DFT results

| Formula | Space group | Case | Theory | V/N [Å^3/atom] | measured |
|---|---|---|---|---|---|
| Nb4W2Ta3 | P-3m1 | - | BEEF-vdW | 17.7 | - |
| Sr2Pd4As3Pb | P-4m2, No. 115 | ε_biax = -0.75% in the (110) plane | r2SCAN | 21.1 | - |
| Hf5C4N | Immm, No. 71 | - | MACE-MPA-0 (machine-learned potential) | 12.3 | - |
| LaSb | P4/mmm | - | HSE06 | 30.1 | LaSb (Fm-3m): volume = 33.93 Å³/atom (diffraction) |
| HfZrSn2S8 | C2/m, No. 12 | ε_biax = +1.2% in the (001) plane | r2SCAN | 24.1 | - |
| Ba2Mg4Au2ZnCd | P4mm, No. 99 | - | PET-OMat-S (machine-learned potential) | 26.9 | - |
| MnAlPb | P4/nmm, No. 129 | - | PET-OMat-S (machine-learned potential) | 19.5 | - |
| La2ScO2 | I4/mmm, No. 139 | - | r2SCAN | 27.8 | - |
| MgPt4PdSb | P4/mmm, No. 123 | ε_biax = +0.75% in the (001) plane | PBEsol | 16.7 | - |
| Cd2SnGeAs4 | C2, No. 5 | - | PBEsol | 26.4 | - |
| Mg2V3O8 | C2/m | +1.5% biaxial strain in the (001) plane | PBEsol | 10.3 | - |
| Ga3As2Sb | P31m | - | r2SCAN | 24.7 | - |
| MgCd3ZnS3Se2 | Cm, No. 8 | Cm site ordering, fraction of unlike pairs = 42% | SevenNet-0 (machine-learned potential) | 25.6 | - |
| Zn3PbTe4 | Pm-3m, No. 221 | - | MACE-MPA-0 (machine-learned potential) | 27.4 | - |
| C6Al2Cl10N2S4 | P-1, No. 2 | - | r2SCAN+rVV10 | 21.6 | volume = 22.63 Å³/atom (293 K, diffraction) |
| Pb3Sn2HgTe6 | C2/m, No. 12 | - | r2SCAN | 32.9 | - |
| MoP | P6_3/mmc, No. 194 | ε_biax = +1% in the (0001) plane | LDA | 14.1 | unstrained MoP (P-6m2): volume = 14.35 Å³/atom (diffraction) |
| Co7Pd | P-6m2, No. 187 | ε_biax = +1% in the (10-10) plane | PBEsol | 11.2 | - |
| MgMnZn | P4/nmm, No. 129 | - | HSE06 | 14.9 | - |
| C5H5ClIAs | P2_1/m, No. 11 | - | HSE06+D3(BJ) | 16.4 | - |
| Nb4Zn3 | P6/mmm | - | HSE06 | 16.0 | - |
| wolframite-type MgWO4 | - | - | HSE06 | 10.9 | volume = 10.98 Å³/atom (diffraction) |
| C4Te6 | P2_1/c, No. 14 | under 8 GPa pressure | rVV10 | 21.6 | - |
| Cu4Ag2PdIn3Sn2 | Pm | +2% uniaxial strain along [001] | PET-MAD-S 1.6 (machine-learned potential) | 19.5 | - |